{"compound": "AlIn3P4", "space_group": "R3m, #160", "system": "(0001) plane strained biaxially by +2%", "method": "DFT-PBEsol", "lowest zone-centre optic mode frequency (negative when imaginary) [cm⁻¹]": 45.85}
{"compound": "cementite (Fe3C)", "space_group": "Pnma, #62", "system": "-1% axial strain in the [001] direction", "observed": "unstrained Fe3C (cementite, Pnma): saturation moment per atom 1.2 μB (291 K, average per Fe atom at 18 C)", "method": "DFT (LDA)", "magnetic moment [μB/atom]": 1.46}
{"compound": "tetragonal LaVO4", "space_group": "I41/amd", "system": "+2% biaxial strain in the (100) plane", "observed": "unstrained LaVO4 (P21/c): volume 13.90 Å³/atom (293 K, diffraction)", "method": "DFT-PBEsol", "average volume per atom [Å^3/atom]": 15.4}
{"compound": "MnCuRbS2", "space_group": "I-4m2, #119", "method": "DFT-PBEsol", "maximum local spin moment [μB]": 4.003}
{"compound": "SnPtS4", "space_group": "Imma", "system": "+3% shear strain between [100] and [010]", "method": "DFT-PBE", "remark": "doubtful", "CBM effective mass [m_e]": 0.46}
{"compound": "GaInO3", "space_group": "R-3, #148", "system": "(0001) plane strained biaxially by -1.2%", "method": "DFT-PBEsol", "hole effective mass (harmonic mean over directions) [m_e]": 1.508, "ΔE vs. the undeformed cell [meV/atom]": 4.083, "avg. in-plane stress (+ = tension) [GPa]": -4.647}
{"compound": "Li2MoFe3O8", "space_group": "Cmc21", "method": "DFT-r2SCAN", "magnetic moment [μB/atom]": 0.29}
{"compound": "Ti", "space_group": "P6/mmm", "system": "at 4 GPa", "method": "DFT-PBEsol", "avg. Fermi velocity vF [10⁵ m/s]": 2.430}